{"formula": "NaCl-type ErP", "xc": "TPSS", "remark": "not the ground state", "net magnetic moment [μB per atom]": 1.45}
{"formula": "CuAl", "sg": "Pm-3m", "xc": "PBEsol", "volume [Å³ per atom]": 13.0, "observed": "CuAl (C2/m): volume = 14.03 Å³/atom (diffraction)"}
{"formula": "AlSb", "sg": "F-43m", "case": "-3.6% equibiaxial strain in (001)", "xc": "PET-MAD-S 1.6+D3(BJ) (machine-learned potential)", "remark": "without LO-TO splitting", "highest zone-center phonon frequency [cm⁻¹]": 327, "observed": "unstrained AlSb (F-43m): highest zone-centre phonon = 319 cm⁻¹ (infrared reststrahlen reflectivity)"}
{"formula": "Al5PAs4", "sg": "R3m", "case": "lattice fixed to that of Ga5PAs4", "xc": "r2SCAN", "mean distance to the nearest neighbour [Å]": 2.424, "mean distance from the Al site to its 4 nearest neighbours [Å]": 2.435}
{"formula": "Na2PdI6", "sg": "I4/mmm", "xc": "WC", "remark": "doubtful: the gap is so narrow that the bands may be crossed or inverted", "calculated band gap [eV]": 0.03}
{"formula": "Hf2ZrS6", "case": "2D form", "xc": "PBEsol", "remark": "doubtful", "mean electron effective mass [electron masses]": 0.43}
{"formula": "macedonite (PbTiO3)", "xc": "PBEsol", "lowest optical phonon at the zone centre (negative if imaginary) [cm⁻¹]": 89.39, "mean electronic relative permittivity": 7.188, "observed": "electronic permittivity = 7 (300 K)"}
{"formula": "TaAlF5", "sg": "Immm", "xc": "PBE+D3(BJ)", "density of states within about 0.2 eV of the Fermi level [states/eV per atom]": 1.036}
{"formula": "SrCaO2", "sg": "R-3m", "case": "at p = 2 GPa", "xc": "PBE", "remark": "without LO-TO splitting", "highest zone-center phonon frequency [cm⁻¹]": 446}
{"formula": "rock salt NbC", "xc": "r2SCAN", "lattice constant a [Å]": 4.481, "density [g/cm³]": 7.744, "mean distance to the nearest neighbour [Å]": 2.241, "observed": "a = 4.477 Å (rock salt), density = 7.85 g/cm³ (face-centred cubic, theoretical density)"}
{"formula": "TiNb2CN2", "sg": "P-3m1", "xc": "r2SCAN", "density of states within about 0.2 eV of the Fermi level [states/eV per atom]": 0.427}
{"formula": "w-BN", "case": "-3% uniaxial deformation along [11-20], cell otherwise fixed", "xc": "HSE06@PBE", "calculated band gap [eV]": 6.29, "observed": "unstrained BN (h-BN, P63/mmc): band gap = 5.97 eV (approximate)"}
{"formula": "WMoTe4", "sg": "P-6m2", "xc": "rev-vdW-DF2", "volume [Å³ per atom]": 25.7}
{"formula": "Mg3CdZn4O8", "sg": "Pm", "case": "shear strain of +4.5% between the [001] and [010] directions", "xc": "HSE06", "calculated smallest direct gap [eV]": 2.800}
{"formula": "MoAsBr", "sg": "R3m", "case": "at p = 0.5 GPa", "xc": "PBEsol0", "calculated band gap [eV]": 1.56}
{"formula": "Al3N2As", "sg": "P3m1", "xc": "MACE-MPA-0 (machine-learned potential)", "formation energy [eV per atom]": -0.89}
{"formula": "InGa3Al2As6", "sg": "P3m1", "xc": "revPBE+D3(BJ)", "calculated band gap [eV]": 0.35}
{"formula": "PbSnTe2", "sg": "P4/mmm", "case": "+1.5% uniaxial strain along [100], other dimensions held", "xc": "PBEsol", "energy relative to the unstrained cell [meV/atom]": 1.804, "uniaxial stress, positive in tension [GPa]": 1.190}
{"formula": "lacunar spinel Mo4AlS8", "sg": "F-43m", "case": "biaxially strained by +1.5% in the (001) plane, cell otherwise fixed", "xc": "PBE", "net magnetic moment [μB per atom]": 0.00}
{"formula": "Li7AgO4", "sg": "P-43m", "xc": "GW (G₀W₀@PBEsol)", "calculated band gap [eV]": 4.07}
{"formula": "MgGe2ZrO5", "sg": "P3m1", "xc": "r²SCAN+rVV10", "calculated smallest direct gap [eV]": 1.509}
{"formula": "CaSrTi2O6", "sg": "Pmm2", "case": "-1.5% equibiaxial strain in (001)", "xc": "PBE", "remark": "doubtful", "mean electron effective mass [electron masses]": 0.72}
{"formula": "SrAl2NbO6", "sg": "P4/mmm", "xc": "MACE-MPA-0 (machine-learned potential)", "volume [Å³ per atom]": 10.2}
{"formula": "PtNiSi2", "sg": "Pm", "xc": "PBEsol", "formation energy [eV per atom]": -0.66}